Computed values

When Mo3W2NbC6 in P3m1, trigonal is calculated with MACE-MPA-0 (machine-learned potential), the average volume per atom is 10.5 Å³/atom. We ran RPBE on ZrMoN2 in P-6m2 and found that its electronic density of states near the Fermi level (within about 0.2 eV) is 0.507 states/eV per atom and its mean carrier speed at the Fermi energy is 2.434 10⁵ m/s. We ran DFT-PBE on Hf3V3Al6C10 in P-3m1 (-1.5% biaxial strain in the (0001) plane) and found that its electronic density of states near the Fermi level (within about 0.4 eV) is 0.228 states/eV per atom. When Ba4Mg2In2Si3Ge in Fmm2 (+0.5% uniaxial strain along [001]) is calculated with DFT-PBEsol, the largest Ba–ligand distance in the first coordination shell is 3.648 Å and the average lateral strain is -0.117 %. When La4InSnPb4 in P4/m is calculated with DFT-r2SCAN, the ΔHf is -0.70 eV per atom. When ZnMg3O4 in Pm-3m, cubic (-4.5% strain along the [111] axis, no transverse cell relaxation) is calculated with rigid-ion Morse (force field), the E_strained − E_unstrained is 19.72 meV atom⁻¹ and the uniaxial stress (tension positive) is -15.25 GPa. When SnCoAu2 in P-6m2, hexagonal is calculated with DFT-PBEsol (remark: not the ground state), the average volume per atom is 19.3 Å³/atom. When cubic MoNiSr2O6 (under an applied pressure of 4.5 GPa) is calculated with DFT-PBEsol, the maximum spin magnetic moment on a single atom is 1.592 μ_B. As measured, MoNiSr2O6 (I4/m) at ambient pressure has an ordered moment of 1.92 μB (for Ni, 2 K, neutron powder diffraction).